First-principles data

Task: estimate the DFT-r2SCAN result for PbPdO2 in Imma.
Answer: V/N 15.2 Å³ per atom
Measurements on it find a volume of 15.05 Å³/atom (diffraction).

Task: estimate the r2SCAN with the gap of VASP's r2SCAN, with independent particles result for Al4Nb2O24SnTa2Ti3 in Pm (gap: own, wavelength: 193, period: 100, width: 30, height: 150).
Answer: real part of the film's complex refractive index at 193 nm 1.85 and imaginary refractive index k of the film at 193 nm 0.90

Q: What does HSE06 with independent particles give for CrNbVO6 in P312 (wavelength: 193)?
A: The HSE06 absorption coefficient at 193 nm is 87.20 per μm and the HSE06 high-frequency dielectric constant in the independent-particle approximation is 5.87.

Task: estimate the DFT-HSE06 result for Ba3Se8V2 in I-43d.
Answer: theoretical smallest direct gap 2.06 eV